Calculated properties

## lanthanum scandate (LaScO₃) (R-3)
DFT-r2SCAN results
remark: without LO-TO splitting
highest phonon wavenumber at q = 0 (without LO–TO splitting): 596 cm-1

## Ni3Sn-type LaAl3 (P63/mmc)
DFT-HSE06 results
remark: doubtful: it includes the strain energy of another functional's geometry
formation energy per atom: -0.53 eV per atom
experimental value: formation enthalpy -176 kJ/mol (powder, direct calorimetry)

## Mg2Si (Fm-3m)
DFT-HSE06 results
calculated band gap Eg: 0.60 eV
experimental value: band gap 0.77 eV (extrapolated to 0 K)

## YPd₂Al intermetallic (P6₃/mmc), P = 12 GPa
OFR2 results
cell volume per atom: 16.9 A^3/atom

## La₂PtCu intermetallic (Amm2)
r²SCAN+rVV10 results
cell volume per atom: 24.8 A^3/atom

## Al₂Ga₃N₄P (Cm), biaxial ε∥ = +2%, (010) plane
HISS results
calculated direct gap Eg,dir: 1.635 eV
ΔE vs. the undeformed cell: 11.90 meV/atom
average in-plane stress (σxx + σyy)/2 (tensile > 0): 7.653 GPa

## TiIr2Ga (P4/mmm)
DFT-PBEsol results
elastic tensor component C13: 201.2 GPa
elastic tensor component C33: 325.8 GPa
elastic tensor component C44: 105.5 GPa
isotropically averaged Drude plasma energy: 6.172 eV
Drude ħω_p (ab-plane component): 5.746 eV
bare c-axis plasma frequency ωp,c: 6.946 eV

## cadmium sulfide (CdS) (R3m)
rev-vdW-DF2 results
calculated band gap Eg: 0.92 eV
experimental value: CdS (P63mc): band gap 2.42 eV

## F₂HTl (R-3m), under uniaxial strain of +1% in the [0001] direction
DFT-HSE06 results
calculated band gap Eg: 4.88 eV

## Cu2AlGaTe4 (I-4)
PET-OMAD-S (machine-learned potential) results
cell volume per atom: 27.0 A^3/atom

## GaLiSSe (I2₁2₁2₁), biaxial ε∥ = -3%, (010) plane
DFT-HSE06 results
calculated band gap Eg: 3.72 eV

## magnesium metastannate (MgSnO₃) (P2₁/m), under uniaxial strain of -1.6% in the [010] direction
BEEF-vdW results
calculated band gap Eg: 2.34 eV
experimental value: MgSnO3 (phase not stated): optical gap 3.38 eV (film, direct allowed, spray-deposited from 1:1 Mg:Sn solution, annealed at 500 C, Tauc plot)